Crystal & Space group & Case & Theory & Remark & Result & measured \\
\hline
trigonal NaCaLaBr$_{6}$ & No. 143 & - & HSE06 & - & softest optical mode frequency at q = 0 (negative if unstable) 50.00 cm^-1 & - \\
tetragonal B$_{3}$N$_{2}$As & No. 119 & +1.5% uniaxial strain parallel to [110] & PBEsol & - & softest optical mode frequency at q = 0 (negative if unstable) 254.4 cm^-1; lattice thermal conductivity at 300 K, averaged over x, y and z 99.12 W m⁻¹ K⁻¹; κ$_{L}$ (⊥ c, 300 K) 117.3 W m⁻¹ K⁻¹; directionally averaged lattice thermal conductivity at 300 K without isotope scattering 103.1 W m⁻¹ K⁻¹ & - \\
NaTlS & P3m1 & - & MACE-MPA-0 (machine-learned potential) & - & softest optical mode frequency at q = 0 (negative if unstable) 94.57 cm^-1 & - \\
Na2HgBr2Cl2 & Cmmm & - & LDA & - & formation energy per atom -1.5 eV per atom & - \\
rhombohedral LiScPb$_{2}$O$_{6}$ & No. 146 & - & r2SCAN & - & static k value 18 & - \\
trigonal CsNaSn$_{2}$Sb$_{2}$ & No. 164 & - & HSE06 & - & cell volume per atom 36 Å^3/atom & - \\
hexagonal BaCaAs$_{2}$ & No. 187 & -2% uniaxial strain parallel to [1$\bar{1}$00] & HSE06 & - & unit-cell edge length a 4.717 Å; cell length c 6.391 Å; mass density 4.352 g/cm3; mean nearest-neighbour (NN) spacing 2.848 Å; shortest As–X distance (X in the first shell) 2.527 Å; first-shell As bond distance (max.) 2.527 Å & - \\
orthorhombic TaMoCN & No. 25 & - & LDA & - & formation energy per atom -0.9 eV per atom & - \\
rhombohedral Ba$_{2}$CuO$_{2}$F & No. 166 & - & r²SCAN+D3(BJ)-ATM & - & static k value 11 & - \\
tetragonal gallium arsenide & No. 136 & - & PBEsol & without LO-TO splitting & ω$_{max}$(Γ) 285 cm^-1 & GaAs (F-43m): highest zone-centre phonon 269.1 cm⁻¹ (polycrystal, 295 K, micro-Raman) \\
trigonal CsAgSiF$_{6}$ & No. 149 & - & PET-MAD-S 1.6 (machine-learned potential) & without LO-TO splitting & ω$_{max}$(Γ) 694 cm^-1 & - \\
rhombohedral W$_{4}$Ti$_{3}$ & No. 160 & - & PBEsol & - & softest optical mode frequency at q = 0 (negative if unstable) 112.5 cm^-1; phonon contribution to the basal-plane electrical resistivity at 300 K 29.31 micro-ohm cm; ρ$_{c}$ (phonon-limited, 300 K) 30.37 micro-ohm cm; electron-phonon coupling constant λ 0.562; electronic MFP λ$_{e}$ (T = 300 K) 3.772 nm & - \\
B3As2Sb & Imm2 & +2.4% biaxial strain in the (010) plane & HSE06 & - & calculated lowest direct band-gap energy E$_{dir}$ 2.011 eV & - \\
BaBiBS4 & C2/m & - & HSE06 & - & calculated lowest direct band-gap energy E$_{dir}$ 2.957 eV & band gap 2.34 eV (experimental value quoted from Geng et al.) \\
hexagonal InRuAs & No. 189 & - & SCAN & - & N(E) within ~0.2 eV of E$_{F}$ 0.611 states/eV per atom & - \\
trigonal GaAl$_{2}$P$_{3}$ & No. 156 & under 4 GPa & GFN1-xTB (tight binding) & - & cell volume per atom 21 Å^3/atom & - \\